Simulation summary

Formula; Space group; System; Method; Remark; Result; experiment
scandium indium aluminum arsenide (Sc2In2Al3As7); Cm, no. 8; -; PET-OMat-S (machine-learned potential); -; "arithmetic mean of the Voigt and Reuss shear moduli 30.64 GPa; polycrystalline Young's modulus (Hill) 80.23 GPa; Poisson's ratio (Voigt–Reuss–Hill average) 0.309; longitudinal wave speed cL in a polycrystal 4.595 km/s; S-wave velocity of the polycrystalline material 2.414 km/s; ΘD (elastic) 292.0 K"; -
zinc-blende beryllium sulfide; -; (001) plane strained biaxially by +1%; PBEsol+D3(BJ); -; CBM effective mass 0.36 m₀; -
La2Zn3Hg5; C2; -; PBEsol; -; ΔEf -0.35 eV atom⁻¹; -
Fe13Ni; Amm2; -; r²SCAN; doubtful: it relaxed to a cell whose proportions differ from the given one's by over 8%; net spin moment 2.65 Bohr magnetons per atom; -
rhombohedral antimony selenide; -; -; rVV10; -; cell volume per atom 28.2 Å³/atom; Sb2Se3 (Pnma): volume = 26.92 Å³/atom (diffraction)
C2H9N4O4As; Cc, no. 9; external pressure of 1.5 GPa; PET-MAD-S 1.6+D3(BJ) (machine-learned potential); without LO-TO splitting; highest Γ-point phonon frequency 3544 cm^-1; -
As5In6P; R3, no. 146; -; PBE0; -; "computed direct gap Eg,dir 1.158 eV; median optical transition energy E_med 4.678 eV"; -
ordered HgSn0.5Ge0.5P2; I-4, no. 82; -; WC; -; ΔEf 0.00 eV atom⁻¹; -